DFT results

cubic rubidium germanium bromide by r²SCAN => V/N 33.3 Å³ per atom [experimental value: RbGeBr3 (Pna21): volume 34.80 Å³/atom (diffraction)]
Ga1 Mg1 Sr1 (P4/nmm) by r²SCAN => formation energy from the elements -0.38 eV per atom
As1 Li1 Sr1 (Pnma) by r2SCAN+rVV10 => electron effective mass for density of states calculations 0.65 m_e, effective electron mass m_n* in the direction of lowest mass 0.23 m_e, electron effective mass in the heaviest direction 1.31 m_e, splitting between the lowest and next conduction bands at the conduction band minimum 0.47 eV, m*_DOS,h 0.55 m_e, m_h* along the lightest direction 0.27 m_e
Bi4 I2 Ru1 (I4/m) by r2SCAN+rVV10 => energy separation between the highest and second-highest valence bands at the VBM k-point 0.64 eV, minimum energy separation to the next conduction band for states near the CBM 0.00 eV, closest approach in energy of the top valence band to the next lower band around the VBM 0.16 eV, average effective mass of the heavier carrier 3.46 m_e
MgH3SCl3 (Pm) by LDA => attenuation length at a wavelength of 30.4 nm from time-dependent DFT 292.5 nm, attenuation length at a wavelength of 58.4 nm from time-dependent DFT 12.6 nm, TDDFT reflectance at 30.4 nm 0.29 %, TDDFT reflectance at 58.4 nm 9.7 %, attenuation length at λ = 30.4 nm normalized to its value at λ = 58.4 nm 23.3
Nb1 O4 Tl3 (Imm2) by r²SCAN => formation energy from the elements -1.72 eV per atom
niobium diantimonide (C2/m) by PBEsol => thermal pressure coefficient at room temperature (PBEsol) 2.48 MPa/K, absolute value of the mean linear thermal expansion coefficient at room temperature (PBEsol) 7.9 10⁻⁶/K
chalcopyrite copper gallium diselenide by r2SCAN with spin-orbit coupling => r2SCAN spin splitting at the conduction band minimum 0.000 meV, r2SCAN Rashba coefficient α_R at the CBM 0.10 eV Å, uniaxial spin fraction at the CB edge (r2SCAN) 50 %, overall uniaxial spin fraction at the conduction band minimum in r²SCAN 50 %, valley splitting Δ_v of the valence band edge at the r²SCAN level 0.000 meV
As4 Cu1 In1 Si4 (P2/c) by HSE06 => calculated band gap E_g 0.00 eV
Cu3 Hg1 Sr4 (P-6m2) by r²SCAN => formation energy from the elements -0.15 eV per atom
Ba2 Cl1 K1 Si2 (Cmmm) by PBEsol => V/N 32.0 Å³ per atom
barium disilicide (R-3m) by PBEsol => fully quasi-harmonic average linear thermal expansivity at room temperature using the PBEsol functional 6.4 10⁻⁶/K, proportion of the expansion from γ > 0 modes offset by γ < 0 modes at room temperature in PBEsol 17 % [experimental value: BaSi2 (Pnma): linear thermal expansion coefficient 8.2 10⁻⁶/K (293 to 923 K)]
KAuTe2 (P4/mbm) by r2SCAN+rVV10 => electron effective mass for density of states calculations 4.89 m_e, effective electron mass m_n* in the direction of lowest mass 0.24 m_e, electron effective mass in the heaviest direction 2.81 m_e, splitting between the lowest and next conduction bands at the conduction band minimum 0.02 eV, m*_DOS,h 3.08 m_e, m_h* along the lightest direction 0.74 m_e
Li2MgSnTe4 (Pc) by r2SCAN+rVV10 => formation energy from the elements -0.77 eV per atom
vanadium antimonate (C2/c), gap: G0W0 by the Bethe-Salpeter equation (on r2SCAN's bands, from G0W0's gap) => calculated first bright exciton energy (based on the G0W0 gap) 3.09 eV
Ag2 Ge2 Sr1 (I4/mmm) by PBEsol => lowest principal resistivity ρ_min at room temperature (phonon scattering only) 8.16 uOhm cm, resistivity anisotropy ρ_max/ρ_min 1.89, resistivity due to phonon scattering at 77 K, calculated with Ziman's formula 2.19 uOhm cm, temperature coefficient of the phonon-limited resistivity at room temperature 0.352 % per K, Drude relaxation time at room temperature 13.7 fs, PBEsol plasma energy 5.48 eV
SrSnO3 (Imma) by r²SCAN => electron effective mass for density of states calculations 0.34 m_e, effective electron mass m_n* in the direction of lowest mass 0.30 m_e, electron effective mass in the heaviest direction 0.37 m_e, splitting between the lowest and next conduction bands at the conduction band minimum 3.85 eV, m*_DOS,h 4.75 m_e, m_h* along the lightest direction 1.31 m_e
Cl2 I3 Sc1 (C2/m) by r2SCAN+rVV10 => static dielectric constant ε_0 12.8
rubidium tribromide (P4/mmm) by r2SCAN+rVV10 => static dielectric constant ε_0 16.7
Cl4 Gd1 Li1 (I4_1/a) by r2SCAN+rVV10 (remark: the magnetic order is undecided) => largest atomic magnetic moment 6.97 Bohr magnetons, net magnetization 0.60 T, magnetic energy difference ΔE = E_other − E_FM (lowest-energy other order) 0.0 meV per magnetic atom
calcium monofluorophosphate (C2/m) by r²SCAN => electronic dielectric constant 2.47, frequency of the softest optical mode at the Brillouin-zone center 40 cm⁻¹, maximum zone-center phonon frequency with LO-TO splitting 1237 cm⁻¹
Cs1 O6 Ta1 W1 (Cm) by r²SCAN (remark: without LO-TO splitting) => top zone-centre optical mode 976 cm⁻¹
Rb1 Sb2 Te4 Tl1 (C2) by r2SCAN+rVV10 => magnetic moment per atom 0.00 μB per atom
Nb2BN (R-3m) by r²SCAN => magnetic moment per atom 0.00 μB per atom
mercurous sulfate (C2/c) by r2SCAN+rVV10 => density 6.82 g/cm^3, energy above the convex hull of competing phases 29 meV per atom, atomisation energy per atom 3.33 eV per atom
Li1 Mg4 Sn2 (P4/mmm) by PBEsol => bulk modulus 40 GPa
Ca1 F4 Pd1 (I4/mcm), temperature: 300 by Boltzmann equation in PET-MAD, on a structure that the potential relaxed and DFT didn't => relative weight of the Wigner coherence term in κ_lat at room temperature (BTE with an ML interatomic potential) 7 %, 4ph share of the total scattering rate of heat-carrying phonons at room temperature (phonon BTE with an ML potential) 6 %, Λ_50 at room temperature (phonon BTE, MLIP) 21.9 nm
Ag3 I3 P16 (Pmn2_1) by HSE06 => calculated band gap E_g 1.03 eV
Sb2 Se2 Te1 (Pm) by rev-vdW-DF2 => magnetic moment per atom 0.00 μB per atom
Ag1 Ba1 H3 (Pm-3m) by r²SCAN => V/N 13.8 Å³ per atom
Zr2SnB2 (P-6m2) by r2SCAN, from the Fermi surface => average unscreened plasma frequency 4.78 eV
RbBiCl2F2 (Cmcm) by r2SCAN+rVV10 => frequency of the softest optical mode at the Brillouin-zone center 20 cm⁻¹, maximum zone-center phonon frequency with LO-TO splitting 455 cm⁻¹